[DFT-PBEsol] Sc3Cu4 (I4/mmm): volume = 15.9 Å³ per atom
[DFT-PBEsol] ZnAuAg3 (P1): electronic density of states near the Fermi level (within about 0.4 eV) = 0.263 states/eV per atom, E_rel (reference: Cm ordering, 100% unlike pairs) = 13.02 meV per atom
[DFT-PBEsol] Sc3Hf2ZrIr6 (Cmmm, No. 65): volume = 16.7 Å³ per atom
[DFT-PBEsol] orthorhombic BaVS3: electronic density of states near the Fermi level (within about 0.2 eV) = 0.587 states/eV per atom, spin polarization ratio near the Fermi energy = 77.62 %, maximum local spin moment = 0.526 μB
[DFT (LDA)] elpasolite Cs2NaYBr6 (Fm-3m): volume = 32.9 Å³ per atom [experiment: volume 36.12 Å³/atom (diffraction)]
[DFT-r2SCAN] Cs2PoI6 (Fm-3m, No. 225): lattice parameter along the a axis = 12.00 angstrom, theoretical density = 4.749 g cm⁻³, average nearest-neighbor distance ⟨d_NN⟩ = 3.284 angstrom [experiment: a = 11.79 Å]
[DFT-PBEsol] Ni4Co2AuIn3 (Pm, No. 6), biaxial ε_∥ = -0.75%, (001) plane: lattice parameter along the a axis = 5.091 angstrom, b lattice parameter = 3.989 angstrom, length of lattice vector c = 7.410 angstrom, theoretical density = 9.893 g cm⁻³, average nearest-neighbor distance ⟨d_NN⟩ = 2.447 angstrom, shortest Co nearest-neighbour distance = 2.342 angstrom
[DFT-r2SCAN] Zn3PbTe4 (Pm-3m, No. 221): E_form = -0.20 eV/atom
[DFT-r2SCAN] La5PAs4 (Immm, No. 71): E_form = -1.85 eV/atom
[MACE-MPA-0 (machine-learned potential)] ScHgIn2 (P4/mmm, No. 123): softest optical mode frequency at q = 0 (negative if unstable) = 53.88 cm-1
[r2SCAN+D3(BJ)] RbCu4Bi3 (P4/mmm, No. 123) (remark: doubtful: it includes the strain energy of another functional's geometry): E_form = 0.09 eV/atom
[PET-MAD-S 1.6 (machine-learned potential)] cubic pyrochlore Ca2Ta2O7: volume = 12.9 Å³ per atom [experiment: volume 12.67 Å³/atom (diffraction)]
[DFT-HSE06] MgHg3Te4 (P-43m, No. 215): calculated minimum direct band gap = 0.711 eV
[vdW-DF-C09] Hf2S3Se (Cm, No. 8) (remark: doubtful: it relaxed to a cell whose proportions differ from the given one's by over 8%): E_form = -1.32 eV/atom
[DFT-PBEsol] TiRhCoPb (F-43m, No. 216) (remark: not the ground state): Debye temperature from elastic constants = 189.1 K
[DFT-r2SCAN] CdZn4O5 (Immm), +4.5% uniaxial strain along [010]: lattice parameter along the a axis = 3.022 angstrom, b lattice parameter = 4.634 angstrom, length of lattice vector c = 15.25 angstrom, theoretical density = 7.058 g cm⁻³, average nearest-neighbor distance ⟨d_NN⟩ = 2.105 angstrom, shortest Cd nearest-neighbour distance = 2.291 angstrom